## La3Rh4Ge4 [Immm, no. 71], pH: 0
a Pourbaix diagram (r2SCAN, with tabulated energies of ions and oxides) results
Gibbs free energy relative to the stable Pourbaix phases at 0.5 V and pH 0: 2.37 eV/atom
dissolved plus gaseous atom fraction on an O- and H-free basis (pH = 0, E = 0.5 V): 64 %
Pilling–Bedworth ratio for the O-containing solids formed at pH 0 and 0.5 V: 0.0

## Hg13Cd2 [R-3m]
r2SCAN+rVV10 results
total magnetic moment per atom: 0.00 Bohr magnetons per atom